crystal; space group; case; functional; remark; average volume per atom [Å³/atom]; experiment
rhombohedral Mg5Hg2Se3Te4; R3m, rhombohedral; -; PET-OMat-S+D3(BJ) (machine-learned potential); -; 30.5; -
hexagonal SnO; P-62m, hexagonal; -; DFT-LDA; -; 15.9; SnO (P4/nmm): volume = 18.13 Å³/atom (296 K, diffraction)
tetragonal NpPd2Si2; I4/mmm, tetragonal; -; CHGNet 0.3.0 (machine-learned potential); not the ground state; 17.0; -
monoclinic LaNa2BiS4; P2/m, monoclinic; -; GGA-PBEsol; -; 24.1; -
In3Ga4SbAs6; Cm; -; SevenNet-l3i5+D3(BJ) (machine-learned potential); -; 26.0; -
CO2; Pa-3; -; r²SCAN+D3(BJ); doubtful: two programs disagree under rVV10; 13.8; volume = 14.82 Å³/atom (150 K, diffraction)
monoclinic SnBi4S7; Cm, monoclinic; -1.5% uniaxial strain along [100]; r²SCAN; -; 26.3; -
tetragonal Rh8Ga; I4/mmm, tetragonal; -; PET-OMat-S (machine-learned potential); -; 14.1; -
NiIn4; Im-3m; -; GGA-PBEsol; -; 22.4; -
trigonal Ta4Nb5; P-3m1, trigonal; -; GGA-PBEsol; -; 17.6; -
orthorhombic F; Cmce, orthorhombic; -; HSE06+D3; -; 15.6; -
orthorhombic ZrSPo; Pnma, orthorhombic; -; DFT-LDA; -; 26.2; -
orthorhombic SrLi2Pt; Cmcm, orthorhombic; -; SOGGA; -; 21.8; -
BaSi7P10; P1; -1.6% biaxial strain in the (001) plane; r²SCAN; -; 20.1; -
cubic Mo4Au3O12; Im-3, cubic; -; GGA-PBEsol; -; 11.7; -
SrO4; C2/c; -; SevenNet-l3i5 (machine-learned potential); -; 12.8; -
tetragonal Ba2GeO4; I4/mmm, tetragonal; -; BEEF-vdW; -; 15.5; -
anti-B-sesquioxide-type Mg3N2; -; -; SOGGA11; -; 11.7; -
cubic Li6Bi2SC4O16; Fd-3, cubic; -; GGA-PBEsol; -; 11.0; -
rhombohedral NiSe2; R-3m, rhombohedral; -; r²SCAN+D3(BJ); -; 19.9; NiSe2 (Pa-3): volume = 17.67 Å³/atom (diffraction)
rhombohedral InIrF6; R-3, rhombohedral; -; DFT-LDA; -; 12.2; -
Ni3Sn; P63/mmc; -; PET-OMat-S (machine-learned potential); -; 12.9; volume = 12.89 Å³/atom (diffraction)
CaPb4Te5; I4/m; -; TM; -; 33.5; -
monoclinic LiPS; P2_1/m, monoclinic; -; DFT-LDA; -; 17.6; -